[DFT-PBEsol] inverse perovskite Ti3InN: lattice parameter a = 4.151 Å, mass density = 6.326 g/cc, mean distance to the closest neighbouring atom = 2.247 Å, average bond length from N to its 6 closest atoms = 2.075 Å [expt.: a = 4.19 Å (powder), density 6.15 g/cm³ (cubic, X-ray density)]
[DFT-r2SCAN] LaCaSi4 (I-4m2, no. 119), in the SrCaSi4 lattice: mean distance to the closest neighbouring atom = 2.595 Å, mean distance between the lanthanum site and the 12 closest atoms = 3.239 Å
[DFT (LDA)] Y2HfIn3 (P4/mmm): computed electronic band gap = 0.0 eV
[DFT-r2SCAN] Mn6N (P-31m, no. 162): cell volume per atom = 10 Å³/atom
[HLE17] HgZn5S3Se3 (P3m1, no. 156): average electron effective mass = 0.20 m_0
[PET-MAD-S 1.6 (machine-learned potential)] Au3VSe4 (P-43m, no. 215) (remark: without LO-TO splitting): highest optical phonon frequency at Γ = 278 cm⁻¹
[r²SCAN+SOC] NbIrCu4 (F-43m, no. 216): cell volume per atom = 13 Å³/atom
[DFT-PBEsol] AlBN2 (R3m, no. 160), under an applied pressure of 15 GPa (remark: doubtful): κph ∥ c at 300 K = 59.93 W/m·K
[DFT-PBEsol] BaZn2Si2 (P-3m1, no. 164): lowest ω_opt(Γ) (< 0 if imaginary) = 23.87 cm⁻¹
[DFT-PBEsol] Cd4Zn4S5Se3 (P3m1, no. 156): average electron effective mass = 0.10 m_0
[AM05] InGa3P2Sb2 (P-4m2) (remark: doubtful: the gap is so narrow that the bands may be crossed or inverted): computed electronic band gap = 0.0 eV
[DFT-r2SCAN] Cs4Au2PBi (Amm2, no. 38): reciprocal of the direction-averaged inverse hole effective mass = 1.067 m_0
[PBEsol+SOC] Fe6Co4NiPd (C2/m, no. 12): net spin moment = 2.0 μB per atom
[DFT-r2SCAN] Ga3B4P7 (I-4m2), -2% biaxial strain in the (100) plane: lowest ω_opt(Γ) (< 0 if imaginary) = 85.46 cm⁻¹
[HSEsol] ordered PtSe1.2Te0.8 (P3m1, no. 156), ε_[11-20] = +0.75%, uniaxial: computed electronic band gap = 0.0 eV
[DFT-HSE06] ScAg3As2O8 (C2/m, no. 12) (remark: without LO-TO splitting): highest optical phonon frequency at Γ = 880 cm⁻¹
[DFT-r2SCAN] BaPtF (R-3m): lattice parameter a = 4.381 Å, c lattice constant = 25.03 Å, mass density = 8.418 g/cc, mean distance to the closest neighbouring atom = 2.634 Å
[HSE06+D3(BJ)] tetradymite-type Sb2SeTe2 (remark: doubtful: the gap is so narrow that the bands may be crossed or inverted): computed electronic band gap = 0.1 eV [expt.: band gap 0.34 eV (296 K, optical transmission)]
[DFT-PBEsol] HfTaSi (Ima2, no. 46), in the HfZrSi lattice: lowest ω_opt(Γ) (< 0 if imaginary) = 90.84 cm⁻¹
[AFQMC] GaAl2P2N (Imm2, no. 44): cohesive energy = 4.299 eV per atom
[DFT-HSE06] Ta2AlB (P63/mmc, no. 194): lowest ω_opt(Γ) (< 0 if imaginary) = 65.99 cm⁻¹
[DFT (LDA)] V2W3N5 (P-6m2, no. 187): DOS near EF (about ±0.2 eV) = 0.433 states/eV per atom
[DFT-HSE06] Au2HgGeTe4 (I-42m, no. 121), ε_[100] = -1%, uniaxial: E_strained − E_unstrained = 0.316 meV per atom, uniaxial stress σ (positive in tension) = -0.313 GPa
[DFT-HSE06] zinc-blende indium nitride, +2.4% [111] uniaxial strain, lateral dimensions fixed: computed Eg^dir = 0.349 eV [expt.: unstrained InN (zincblende, F-43m): band gap 0.61 eV (direct)]
[PET-OMat-S (machine-learned potential)] Sr4SbAs (P4/mmm): C44 = 10.09 GPa, Poisson's ratio νH in the Hill approximation = 0.289, aggregate compressional wave velocity VP = 3.500 km/s, polycrystalline transverse sound velocity = 1.905 km/s, elastic Debye temperature θD = 189.3 K
[MEAM (force field)] Co2Fe3 (C2/m, no. 12), (001) plane strained biaxially by -2.4% (remark: without LO-TO splitting): highest optical phonon frequency at Γ = 331 cm⁻¹
[OFR2] MoVSi (P4/nmm, no. 129): computed electronic band gap = 0.0 eV
[DFT-r2SCAN] HgSnSe2 (P4/mmm, no. 123) (remark: without LO-TO splitting): highest optical phonon frequency at Γ = 127 cm⁻¹
[DFT-PBEsol] hcp gold, ε_[11-20] = -1%, uniaxial (remark: doubtful: the k-mesh, or the interpolation on it, may be too coarse): E_strained − E_unstrained = 0.788 meV per atom, uniaxial stress σ (positive in tension) = -1.598 GPa
[PBEsol+D3] LiSr2NS (P4/mmm, no. 123): bulk modulus B0 = 63 GPa
[r²SCAN+D3(BJ)] rhombohedral perovskite lanthanum gallate: lowest ω_opt(Γ) (< 0 if imaginary) = 37.48 cm⁻¹, average high-frequency dielectric constant = 4.641, orientationally averaged refractive index in the long-wavelength limit = 2.154, Δn (ne − no) = -0.051
[DFT-r2SCAN] V5Os (Cmmm, no. 65): cell volume per atom = 13 Å³/atom